Calculated properties

| Compound | Symmetry | Case | Method | Remark | Result | experiment |
|---|---|---|---|---|---|---|
| TiNiCoAl | P4mm, #99 | on the lattice of TiRhCoAl | DFT-PBE | - | resistivity times mean free path, ρλ (mean over directions) 12.08 10⁻¹⁶ Ω m²; resistivity times mean free path, ρλ (in the basal plane) 11.23 10⁻¹⁶ Ω m²; resistivity times mean free path, ρλ (along c) 14.23 10⁻¹⁶ Ω m² | - |
| rutile NbO₂ | - | - | DFT-PBE | - | density of states within about 0.2 eV of the Fermi level 0.485 states/eV per atom | - |
| ordered Si₀.₅Ge₀.₅ | P-6m2, #187 | - | DFT-r2SCAN | - | shear modulus (Hill average) 60.77 GPa; Young's modulus (Hill average) 147.6 GPa; elastic constant C11 173.4 GPa; elastic constant C12 52.86 GPa; elastic constant C13 31.64 GPa | - |
| LiCuS | F-43m, #216 | - | DFT-PBEsol | without LO-TO splitting | top optical phonon 390 cm-1 | - |
| TiSiO₄ | Cmmm, #65 | on the lattice of HfSiO4 | DFT-PBE | - | elastic Debye temperature 812.6 K | - |
| NaBiF2I2 | P4mm | - | PBE0 | - | theoretical band gap 2.91 eV | - |
| Sn2GeSi | P-4m2 | +1% biaxial strain in the (001) plane | MACE-MPA-0 (machine-learned potential) | - | energy relative to the unstrained cell 1.242 meV/atom; mean in-plane stress, positive in tension 0.710 GPa | - |
| HfTe₂ | P-3m1, #164 | - | PBE+D3(BJ) | doubtful | mean Fermi velocity 5.126 10⁵ m/s | - |
| RuCo2Cu | Imm2 | -1.5% uniaxial strain along [010] | SevenNet-0 (machine-learned potential) | - | energy relative to the unstrained cell 1.319 meV/atom; uniaxial stress, positive in tension -2.360 GPa | - |
| Sn₃S₂Se | P-3m1, #164 | - | DFT-PBEsol | - | elastic constant C44 51.08 GPa; Poisson's ratio (Hill average) 0.276; longitudinal speed of sound in a polycrystal 4.206 km/s; transverse speed of sound in a polycrystal 2.341 km/s; elastic Debye temperature 267.1 K | - |
| rhombohedral Sb | R-3m | -2% biaxial strain in the (0001) plane | SevenNet-0 (machine-learned potential) | - | volume 31.5 Å³/atom | unstrained Sb (R-3m): volume 30.20 Å³/atom (diffraction) |
| Li₂AgBi | Cmcm, #63 | - | DFT-PBE | - | shear modulus (Hill average) 16.82 GPa; Young's modulus (Hill average) 42.43 GPa; Poisson's ratio (Hill average) 0.261; longitudinal speed of sound in a polycrystal 2.875 km/s; transverse speed of sound in a polycrystal 1.635 km/s; elastic Debye temperature 193.6 K | - |
| zircon-type ZrSiO₄ | - | +1.5% biaxial strain in the (100) plane, other dimensions held | PET-OMAD-S (machine-learned potential) | - | energy relative to the unstrained cell 8.291 meV/atom; mean in-plane stress, positive in tension 7.807 GPa | - |
| Co3NiSi8 | R-3m | +1% biaxial strain in the (10-10) plane | DFT-PBE | - | volume 13.0 Å³/atom | - |
| ZrSi₄C₃Ge₂ | R3m, #160 | - | r²SCAN+rVV10 | - | theoretical band gap 0.00 eV | - |
| bixbyite Al₂O₃ | - | - | SevenNet-l3i5 (machine-learned potential) | - | volume 9.0 Å³/atom | Al2O3 (R-3c): volume 8.53 Å³/atom (diffraction) |